Computed values

When Nb3Ir (Pm-3n) is calculated with PBEsol, the cell volume per atom is 17 A^3/atom. When it is measured, the volume is 16.92 Å³/atom (diffraction).

We ran PBEsol on Mn2PCl (P3m1, #156) (ferromagnetic) and found that its electronic DOS in a window of about ±0.2 eV centered on the Fermi energy is 0.696 states/eV per atom, its mean Fermi velocity ⟨vF⟩ is 1.463 10⁵ m/s, its spin polarisation of the electronic states near the Fermi level is -73.09 % and its max. atomic spin moment ms is 3.682 μB.

When stannite copper cadmium tin sulfide is calculated with r²SCAN, the a is 5.585 Å, the c-axis lattice parameter is 10.88 Å, the ρ_calc is 4.761 g/cm³, the mean nearest-neighbour distance is 2.357 Å, the shortest Sn–neighbor distance in the first coordination shell is 2.437 Å and the longest Sn–X distance (X = first-shell neighbor) is 2.437 Å. Experimentally, it has a = 5.587, c = 10.833 Å (stannite, 300 K) and a density of 4.75 g/cm³ (tetragonal, experimental).

When CdHg4ZnS6 (Cm, #8) is calculated with HSE03, the calculated bandgap energy is 0.9 eV.

We ran r²SCAN on Ge2SeTe (Pmn21, #31) (under +1.12% shear between [001] and [010]) and found that its calculated lowest direct bandgap is 0.772 eV.

We ran PBEsol on CuO (F-43m) and found that its ρ_calc is 5.906 g/cm³, its mean nearest-neighbour distance is 1.937 Å, its a is 4.472 Å and its shortest distance between copper and a neighbouring atom is 1.937 Å. Experiment gives CuO (C2/c) a density of 6.5 g/cm³ (298 K).

We ran MACE-MPA-0 (machine-learned potential) on AuCrSe2 (P-3m1) and found that its cell volume per atom is 20 A^3/atom.

We ran r²SCAN on ZrCuSiAs (P4/nmm, #129) ((001) biaxial strain, ε = +1%) and found that its lattice strain perpendicular to the (001) planes is -0.934 %.

When MgCl2 (P-4m2) is calculated with r2SCAN+D4, the Hill shear modulus is 7.72 GPa, the isotropic Young's modulus in the Voigt–Reuss–Hill (VRH) scheme is 19.81 GPa, the structural energy difference relative to the R-3m form is 117.1 meV atom⁻¹ and the ν_VRH is 0.282.

We ran PBE+D3(BJ) on HfMo2ReS8 (P3m1) (on the lattice of TiMo2ReS8) and found that its electronic DOS in a window of about ±0.4 eV centered on the Fermi energy is 0.284 states/eV per atom, its spin polarisation of the electronic states near the Fermi level is 18.16 % and its max. atomic spin moment ms is 0.448 μB.

When ZnTe (P63mc) is calculated with PBEsol, the electron band mass is 0.09 m0. When ZnTe (F-43m) is measured, the electron mass is 0.124 m_e.

When Cu2CN2 (I4/mmm, #139) (-2.25% equibiaxial strain in (100), other strain components zero) is calculated with B3LYP, the calculated bandgap energy is 2.1 eV.

When Ba4HfSnPb2O12 (P4/mmm, #123) is calculated with LDA (remark: doubtful: it includes the strain energy of another functional's geometry), the formation energy is -2.7 eV atom⁻¹.

We ran LDA on TaMo3S8 (Imm2, #44) ((010) biaxial strain, ε = -2.25%) and found that its calculated bandgap energy is 0.0 eV.

When tin nitride (I-43d, #220) is calculated with PBE, the cell volume per atom is 15 A^3/atom.

We ran vdW-DF on ScB3N4 (P-6m2, #187) (at the lattice parameters of AlB3N4) and found that its electronic DOS in a window of about ±0.2 eV centered on the Fermi energy is 0.136 states/eV per atom.